1. MgZn2O3 (space group P3m1, trigonal), P3m1 site ordering, fraction of unlike pairs = 33%: SevenNet-l3i5 (machine-learned potential) volume 12.4 Å^3/atom
2. Mg2AsI (space group R3m, rhombohedral): DFT-PBE volume 33.1 Å^3/atom
3. MnI2 (space group P-3m1, trigonal): DFT-r2SCAN (remark: not the ground state) theoretical band gap 1.93 eV; vs lab value: MnI2 (P-3m1): band gap 4.4 eV (film, 1 layer, scanning tunnelling microscopy and spectroscopy)
4. columbite-type MgNb2O6: DFT-PBEsol cell parameter a 14.20 Å, lattice parameter b 5.700 Å, length of lattice vector c 5.015 Å, volumetric mass density 5.011 g/cm³, nearest-neighbor distance averaged over all atoms 1.891 Å, minimum first-shell distance around O 1.805 Å; vs lab value: a = 14.188, b = 5.7, c = 5.033 Å (diffraction, on the paper's own axes), density 5.04 g/cm³ (columbite)
5. ordered InTa0.5Nb0.5P2Br2, 2D form: DFT (LDA) (remark: doubtful) CBM depth below vacuum 5.73 eV
6. Bi3SbTe6, sheet, +2% biaxial strain in its plane: DFT-PBEsol strain-induced change in total energy 5.519 meV atom⁻¹, avg. in-plane σ2D (tension > 0) 1.332 N/m
7. antifluorite Mg2Ge (space group Fm-3m), at 1.5 GPa: DFT-r2SCAN average electron effective mass 0.24 mₑ; vs lab value: Mg2Ge (Fm-3m) at ambient pressure: electron mass 0.18 m_e
8. Eu2Ru6Co9Ga2 (space group R-3m, rhombohedral): PBE+U cell parameter a 8.620 Å, length of lattice vector c 12.70 Å
9. ordered SnPtS3.5Se0.5 (space group P3m1, trigonal), biaxially strained by -0.75% in the (0001) plane: PET-OMAD-S+D3(BJ) (machine-learned potential) (remark: doubtful: it relaxed to a cell whose proportions differ from the given one's by over 8%) strain-induced change in total energy 0.984 meV atom⁻¹, average in-plane stress (tensile positive) -1.129 GPa
10. Lu2ScAlO6 (space group P4/mmm, tetragonal): MACE-MPA-0 (machine-learned potential) (remark: without LO-TO splitting) highest-frequency Γ mode without LO–TO splitting 857 cm^-1
11. SrCaCo2O5 (space group Pmmm, orthorhombic), (001) biaxial strain, ε∥ = -2.4%, ε⊥ = 0: DFT-PBEsol density of states within about 0.2 eV of the Fermi energy 0.627 states/eV per atom, spin polarization ratio near the Fermi energy -84.27 %, maximum local spin moment 1.959 μB, strain-induced change in total energy 15.88 meV atom⁻¹, average in-plane stress (tensile positive) -9.669 GPa
12. TaSn (space group P-3m1, trigonal): r2SCAN+rVV10 theoretical band gap 0.00 eV
13. tetragonal SnO: r2SCAN+D3(BJ) softest optical mode frequency at q = 0 (negative if unstable) 116.8 cm^-1
14. Si3Ge5 (space group Pmm2), -1.5% biaxial strain in the (100) plane: PET-OMat-S (machine-learned potential) (remark: without LO-TO splitting) highest-frequency Γ mode without LO–TO splitting 467 cm^-1
15. AsNbO4 (space group Cmmm): SevenNet-l3i5 (machine-learned potential) compression modulus 139 GPa
16. ZrMoN2 (space group P-3m1, trigonal), biaxially strained by +0.5% in the (11-20) plane: DFT-PBE density of states within about 0.2 eV of the Fermi energy 0.321 states/eV per atom, strain-induced change in total energy 0.975 meV atom⁻¹, average in-plane stress (tensile positive) 2.947 GPa